Simulation summary

RuTi$_2$Si (P31m) was studied in r²SCAN, where its maximum on-site magnetic moment equals 0.29 Bohr magnetons, its volume magnetization μ$_{0M}$ equals 0.00 T and its magnitude of the spin polarisation of the Fermi-level density of states equals 2 %.
RuFeMn$_2$ (I4/mmm) was studied in r²SCAN, where its maximum on-site magnetic moment equals 3.43 Bohr magnetons, its volume magnetization μ$_{0M}$ equals 0.00 T and its magnitude of the spin polarisation of the Fermi-level density of states equals 0.00 %.
CrAl$_4$Cu$_8$GeO$_{14}$ (Cm) was studied in r2SCAN+U, where its maximum on-site magnetic moment equals 2.37 Bohr magnetons, its volume magnetization μ$_{0M}$ equals 0.00 T and its energy change from FM to the most stable non-FM ordering equals -33.3 meV per magnetic atom.
Within r²SCAN, SnAl$_2$Mn (P$\bar{1}$) is found to have a maximum on-site magnetic moment of 3.36 Bohr magnetons, a volume magnetization μ$_{0M}$ of 0.00 T, a magnitude of the spin polarisation of the Fermi-level density of states of 0.00 % and an energy change from FM to the most stable non-FM ordering of -70 meV per magnetic atom.
NiMn$_3$Sc$_2$ (R$\bar{3}$m) was studied in r²SCAN, where its maximum on-site magnetic moment equals 3.35 Bohr magnetons, its volume magnetization μ$_{0M}$ equals 0.00 T, its magnitude of the spin polarisation of the Fermi-level density of states equals 0.00 % and its energy change from FM to the most stable non-FM ordering equals -80 meV per magnetic atom.
TaAl$_2$ZnS$_6$ (Cm) was studied in r2SCAN+rVV10, where its maximum on-site magnetic moment equals 0.22 Bohr magnetons and its magnitude of the spin polarisation of the Fermi-level density of states equals 8 %.
Within r²SCAN, AgCu$_5$Co$_4$La$_2$ (Cmmm) (remark: the magnetic order is undecided) is found to have a maximum on-site magnetic moment of 1.74 Bohr magnetons, a volume magnetization μ$_{0M}$ of 0.17 T, a magnitude of the spin polarisation of the Fermi-level density of states of 2 % and an energy change from FM to the most stable non-FM ordering of -14 meV per magnetic atom.
Within r2SCAN+U, MoSr$_2$O$_4$ (Pccn) is found to have a maximum on-site magnetic moment of 1.01 Bohr magnetons, a volume magnetization μ$_{0M}$ of 0.00 T and an energy change from FM to the most stable non-FM ordering of -85 meV per magnetic atom.
Within r²SCAN, Al$_5$Fe$_2$Ge$_3$ (Cm) is found to have a maximum on-site magnetic moment of 1.83 Bohr magnetons, a volume magnetization μ$_{0M}$ of 0.00 T and a magnitude of the spin polarisation of the Fermi-level density of states of 0.00 %.
Experimentally, MnHfP (Pnma) has a saturation moment per atom of 0.6667 μB (orthorhombic TiNiSi-type, 2 K, magnetometry). Within r²SCAN, MnHfP (Pnma) is found to have a maximum on-site magnetic moment of 2.35 Bohr magnetons, a volume magnetization μ$_{0M}$ of 0.56 T, a magnitude of the spin polarisation of the Fermi-level density of states of 48 % and an energy change from FM to the most stable non-FM ordering of 14 meV per magnetic atom.
Within r²SCAN, Co$_2$NdCa (R3m) (remark: 4f moments left out) is found to have a maximum on-site magnetic moment of 1.58 Bohr magnetons, a volume magnetization μ$_{0M}$ of 0.00 T, a magnitude of the spin polarisation of the Fermi-level density of states of 0.00 % and an energy change from FM to the most stable non-FM ordering of -37.3 meV per magnetic atom.
Fe$_2$K$_2$Cl$_7$ (Imma) was studied in r2SCAN+U+rVV10 (remark: the magnetic order is undecided), where its maximum on-site magnetic moment equals 4.05 Bohr magnetons, its volume magnetization μ$_{0M}$ equals 0.04 T and its energy change from FM to the most stable non-FM ordering equals -52 meV per magnetic atom.
Within r2SCAN+rVV10, VOSe (C2/m) (remark: the magnetic order is undecided) is found to have a maximum on-site magnetic moment of 1.39 Bohr magnetons, a volume magnetization μ$_{0M}$ of 0.24 T, a magnitude of the spin polarisation of the Fermi-level density of states of 90 % and an energy change from FM to the most stable non-FM ordering of 2 meV per magnetic atom.
Mn$_4$WB$_2$ (Cmmm) was studied in r²SCAN (remark: the magnetic order is undecided), where its maximum on-site magnetic moment equals 2.40 Bohr magnetons, its volume magnetization μ$_{0M}$ equals 0.00 T, its magnitude of the spin polarisation of the Fermi-level density of states equals 0.00 % and its energy change from FM to the most stable non-FM ordering equals -4 meV per magnetic atom.
Within r²SCAN, Pd$_3$Co$_5$ (Pmmm) (remark: the magnetic order is undecided) is found to have a maximum on-site magnetic moment of 2.11 Bohr magnetons, a volume magnetization μ$_{0M}$ of 1.21 T, a magnitude of the spin polarisation of the Fermi-level density of states of 64 % and an energy change from FM to the most stable non-FM ordering of 3 meV per magnetic atom.
NaMnS$_2$O$_8$ (C2/m) was studied in r2SCAN+U, where its maximum on-site magnetic moment equals 3.34 Bohr magnetons, its volume magnetization μ$_{0M}$ equals 0.00 T and its energy change from FM to the most stable non-FM ordering equals -5 meV per magnetic atom.
Within r2SCAN+U, NiCu$_3$O$_6$ (P$\bar{3}$m1) (remark: the magnetic order is undecided) is found to have a maximum on-site magnetic moment of 1.33 Bohr magnetons, a volume magnetization μ$_{0M}$ of 0.11 T, a magnitude of the spin polarisation of the Fermi-level density of states of 98 % and an energy change from FM to the most stable non-FM ordering of 0.0 meV per magnetic atom.
Within r2SCAN+U+rVV10, Cr$_2$AuSbO$_4$ (P3) is found to have a maximum on-site magnetic moment of 2.40 Bohr magnetons, a volume magnetization μ$_{0M}$ of 0.00 T, a magnitude of the spin polarisation of the Fermi-level density of states of 1 % and an energy change from FM to the most stable non-FM ordering of -68 meV per magnetic atom.
Within r2SCAN+rVV10, NiZn$_3$Te$_5$ (P3m1) (remark: the magnetic order is undecided) is found to have a maximum on-site magnetic moment of 0.18 Bohr magnetons, a volume magnetization μ$_{0M}$ of 0.01 T, a magnitude of the spin polarisation of the Fermi-level density of states of 72 % and an energy change from FM to the most stable non-FM ordering of 0.0 meV per magnetic atom.
OsFeY (Pnma) was studied in r²SCAN, where its maximum on-site magnetic moment equals 3.01 Bohr magnetons, its volume magnetization μ$_{0M}$ equals 0.00 T, its magnitude of the spin polarisation of the Fermi-level density of states equals 0.00 % and its energy change from FM to the most stable non-FM ordering equals -274 meV per magnetic atom.
Ni$_3$CoGe$_2$ (P2$_1$/m) was studied in r²SCAN, where its maximum on-site magnetic moment equals 0.69 Bohr magnetons, its volume magnetization μ$_{0M}$ equals 0.00 T, its magnitude of the spin polarisation of the Fermi-level density of states equals 0.00 % and its energy change from FM to the most stable non-FM ordering equals -10 meV per magnetic atom.
When Cu3(PO4)2 (P-1) is measured, the ordered moment is 0.68 μB (for Cu). Within r²SCAN, copper phosphate (P2$_1$/c) is found to have a maximum on-site magnetic moment of 0.69 Bohr magnetons, a volume magnetization μ$_{0M}$ of 0.00 T and an energy change from FM to the most stable non-FM ordering of -16 meV per magnetic atom.
SnCoBi$_2$O$_6$ (P2$_1$/c) was studied in r2SCAN+U+rVV10, where its maximum on-site magnetic moment equals 2.62 Bohr magnetons, its volume magnetization μ$_{0M}$ equals 0.00 T and its energy change from FM to the most stable non-FM ordering equals -4 meV per magnetic atom.
MgFeAlS4 (P3m1) was studied in r2SCAN+rVV10, where its maximum on-site magnetic moment equals 3.43 Bohr magnetons, its volume magnetization μ$_{0M}$ equals 0.00 T and its energy change from FM to the most stable non-FM ordering equals -353.7 meV per magnetic atom.